Calculated properties

[LDA] VCo intermetallic [Pm-3m]: volume per atom = 11 Å³/atom
[evGW0@r2SCAN] langasite-type Ca3Al3Si2TaO14: calculated VBM–CBM gap = 7.7 eV
[rVV10] molybdenum tungsten tin sulfide Mo2WSnS8 [Amm2]: volumetric mass density = 5.167 g/cm³, mean nearest-neighbour (NN) spacing = 2.466 angstrom, length of lattice vector a = 12.12 angstrom, cell parameter along the b axis = 6.771 angstrom, c-axis lattice parameter = 11.76 angstrom, average W-site bond length (6 nearest neighbors) = 2.460 angstrom
[MS2] Pb4SnSe3Te2 [I4mm] (remark: doubtful: it includes the strain energy of another functional's geometry): ΔE_f = -0.4 eV atom⁻¹
[GGA-PBEsol] hcp Co: volume per atom = 10 Å³/atom [expt.: volume = 11.07 Å³/atom (diffraction)]
[EAM (force field)] NiPt2Cu5 intermetallic [Pmmm] (remark: doubtful: it relaxed to a cell whose proportions differ from the given one's by over 8%): Voigt–Reuss–Hill shear modulus = 57.32 GPa, Hill-averaged Young's modulus = 154.5 GPa, Voigt-Reuss-Hill Poisson ratio ν_VRH = 0.348, longitudinal acoustic velocity (polycrystalline average) = 4.265 km s⁻¹, transverse elastic wave velocity in the polycrystal = 2.060 km s⁻¹, Debye temperature Θ_D from the average sound velocity = 302.9 K
[PET-OMat-S (machine-learned potential)] ScVIr6 intermetallic [P4/mmm]: C44 = 210.7 GPa, Voigt-Reuss-Hill Poisson ratio ν_VRH = 0.256, longitudinal acoustic velocity (polycrystalline average) = 5.162 km s⁻¹, transverse elastic wave velocity in the polycrystal = 2.957 km s⁻¹, Debye temperature Θ_D from the average sound velocity = 399.0 K
[HSE] ZnPo [F-43m]: calculated VBM–CBM gap = 0.4 eV
[r2SCAN+D3(BJ)] MoReS2Te2 [Cm]: calculated VBM–CBM gap = 0.0 eV
[LDA] BaSr3SeTe3 [Amm2], under biaxial strain of +2% in the (010) plane: m_h* (harmonic average over directions) = 0.376 m0
[PET-OMAD-S (machine-learned potential)] Ga3Al5N7P [P3m1]: C44 = 82.03 GPa, Voigt-Reuss-Hill Poisson ratio ν_VRH = 0.274, theoretical Vickers hardness (H_v, empirical model) = 13.41 GPa, longitudinal acoustic velocity (polycrystalline average) = 8.229 km s⁻¹, transverse elastic wave velocity in the polycrystal = 4.594 km s⁻¹, Debye temperature Θ_D from the average sound velocity = 671.3 K
[HSE] zinc cobalt sulfide ZnCoS2 [P-4m2], with the lattice vectors of ZnCoSe2: calculated VBM–CBM gap = 3.3 eV
[GGA-PBEsol] Pb4GeS2Se3 [R-3m], under biaxial strain of -0.5% in the (11-20) plane: volume per atom = 26 Å³/atom
[r2SCAN+SOC] Nb3Ru3Ga2 intermetallic [R3m]: ΔE_f = -0.4 eV atom⁻¹
[r2SCAN+rVV10] Ag2InBi3 intermetallic [Amm2], biaxially strained by +1.5% in the (001) plane, cell otherwise fixed: density of states within about 0.2 eV of the Fermi energy = 0.404 states/eV per atom
[HSE] chalcopyrite BeGeN2: calculated VBM–CBM gap = 4.5 eV [expt.: BeGeN2 (Pmc21): band gap = 4.9 eV (powder, diffuse reflectance)]
[PBEsol+SOC] RhCo7 intermetallic [Fm-3m]: density of states within about 0.2 eV of the Fermi energy = 1.272 states/eV per atom, maximum local spin moment = 1.781 μB, maximum absolute m_orb over all atomic sites = 0.078 μB
[GW (G₀W₀@r2SCAN)] Bi4Te4SeS [P2/m], uniaxial [010] strain of -2.25%, laterally clamped: calculated min. direct gap = 0.696 eV
[r²SCAN] In5N2Sb3 [Imm2]: volume per atom = 24 Å³/atom
[DD-RSH-CAM] C5H4N2O3Se2 [P-1], at p = 2 GPa: calculated VBM–CBM gap = 4.0 eV
[r²SCAN] CdZnSSe [P63mc], with the lattice vectors of MgZnSSe: median optical excitation energy = 6.278 eV
[GGA-PBEsol] TiWNi2Si2 [P21/m], at 2.5 GPa: density of states within about 0.4 eV of the Fermi energy = 0.615 states/eV per atom
[HSE] β-AgGaO2, +1.8% [001]/[010] shear strain: calculated min. direct gap = 1.931 eV, median optical excitation energy = 9.722 eV, E_strain = 0.422 meV per atom, stress in shear = 0.534 GPa [expt.: unstrained AgGaO2 (β, cristobalite structure, Pna21): band gap = 2.18 eV]
[AM05] Cr2B [Fddd], +4.5% uniaxial strain along [100] (remark: doubtful: the average over energy may be far from the value at the Fermi level itself, and can even change the other way): density of states within about 0.4 eV of the Fermi energy = 0.847 states/eV per atom